DFT results

Calculations on titanium tungsten nickel silicide (TiWNi<sub>2</sub>Si<sub>4</sub>) [P2/m] with r2SCAN yield a lattice constant a of 4.526 Å, a lattice constant b of 3.368 Å, a lattice constant c of 6.908 Å, a density of 7.277 g/cm³, a mean distance to the nearest neighbour of 2.392 Å and a β of the conventional cell of 90.38 °.
Calculations on CO<sub>2</sub> [P4<sub>2</sub>/mnm] (under 3 GPa) with optB88-vdW yield a volume of 11.7 Å³/atom. In experiments on CO2 (Pa-3) at ambient pressure, the volume is 14.82 Å³/atom (150 K, diffraction).
Calculations on orthorhombic AlAgO<sub>2</sub> ((001)-plane biaxial strain: +1%) with r2SCAN yield a longest distance from O to its first shell of neighbours of 1.767 Å and a strain normal to the (001) plane of -1.177 %.
Calculations on Al<sub>2</sub>Si<sub>2</sub>O<sub>7</sub> [P2<sub>1</sub>/m] with EV93 yield a mean electronic relative permittivity of 2.876 and a long-wavelength refractive index (mean over directions) of 1.696. Experiment gives Al2Si2O7 (high-pressure phase) a refractive index of 1.757 (at 589 nm, mean index, synthesised above about 100 kbar, possible OH content).
Calculations on Na<sub>3</sub>Ba<sub>3</sub>Sb<sub>2</sub>Bi [P-62m] with optB88-vdW yield a volume of 35.6 Å³/atom.
Calculations on Fe2Rh5Si [Pbam] with HSE06 yield a net moment of 1.31 μB/atom.
With PET-OMAD-S (machine-learned potential), we obtain for intermetallic NbMo<sub>6</sub> [Fmmm] a shear modulus (Hill average) of 85.28 GPa, a Young's modulus (Hill average) of 229.0 GPa, a Poisson's ratio (Hill average) of 0.342, a longitudinal speed of sound in a polycrystal of 5.917 km/s, a transverse speed of sound in a polycrystal of 2.897 km/s and an elastic Debye temperature of 387.6 K.
With PBEsol, we obtain for molybdenum tin selenide (Mo<sub>15</sub>Sn<sub>2</sub>Se<sub>19</sub>) [R-3c] ((0001)-plane biaxial strain: -3%) (remark: without LO-TO splitting) a top optical phonon of 317 cm-1.